Computed values

## HfTi2C3 (P-3m1)
DFT-PBE results
density of states within about 0.2 eV of the Fermi energy: 0.146 states/eV per atom

## PdIn (Pm-3m)
DFT-r2SCAN results
formation energy from the elements: -0.57 eV/atom
measured: formation enthalpy = -122.8 kJ/mol (powder, 320 K, liquid-tin solution calorimetry)

## NiCu2In (F-43m), on the lattice of NiCu2Al
DFT (LDA) results
magnetization M: 0.00 μB/atom

## RuCuAl2 (P4/mmm)
DFT-r2SCAN results
formation energy from the elements: -0.57 eV/atom

## fcc Zr
DFT-PBEsol results
density of states within about 0.2 eV of the Fermi energy: 1.431 states/eV per atom
average electron speed at the Fermi level: 5.069 10⁵ m/s

## B3N2P (I-4m2)
optB88-vdW results
theoretical band-gap energy: 1.55 eV

## hexagonal PdTe
DFT-PBEsol results
density of states within about 0.2 eV of the Fermi energy: 0.532 states/eV per atom
Drude ħω_p (rms average over x, y and z): 5.930 eV
Drude ħω_p (ab-plane component): 5.408 eV
c-axis Drude plasma frequency: 6.855 eV
ρ0λ averaged over transport directions: 9.390 10⁻¹⁶ Ω m²
bulk resistivity × MFP, basal plane: 11.66 10⁻¹⁶ Ω m²

## SrCd2Ga2 (I4/mmm)
DFT (LDA) results
mean atomic volume: 21.7 Å^3/atom

## half-Heusler TiPtGe
GW (G0W0 from PBE) results
theoretical min. direct gap: 2.248 eV

## Mg4NiAg3Sb4 (P-43m)
PET-OMAD-S (machine-learned potential) results
mean atomic volume: 21.4 Å^3/atom

## TiMoGe (P3m1)
PET-OMat-S (machine-learned potential) results
remark: without LO-TO splitting
highest-frequency Γ mode without LO–TO splitting: 313 cm^-1

## monoclinic LaNbO4
DFT-PBEsol results
compression modulus: 129 GPa
measured: bulk modulus = 111 GPa (high-pressure study to 3.3 GPa)

## GaAlN2 (R3m)
CHGNet 0.3.0 (machine-learned potential) results
wavenumber of the lowest-lying optical phonon at the Brillouin zone centre (negative if imaginary): 146.8 cm^-1

## L12 VIr3
DFT-PBEsol results
stiffness matrix element C44: 288.6 GPa
Poisson's ratio (Hill): 0.224
vL (polycrystal): 5.945 km/s
shear sound speed (polycrystalline): 3.545 km/s
ΘD (elastic): 488.7 K

## CrB-type NiB
DFT-PBEsol results
a: 2.893 Å
lattice parameter b: 7.304 Å
c-axis length: 2.968 Å
theoretical density: 7.361 g/cm^3
average nearest-neighbor distance: 1.934 Å
min. Ni–1NN distance: 2.082 Å
measured: a = 2.925, b = 7.396, c = 2.966 Å (diffraction, on the paper's own axes), density = 7.13 g/cm³ (CrB type)

## B2 NiAl (Pm-3m), at 2.5 GPa
PET-OMAD-S (machine-learned potential) results
compression modulus: 167 GPa
measured: NiAl (Pm-3m) at ambient pressure: bulk modulus = 158 GPa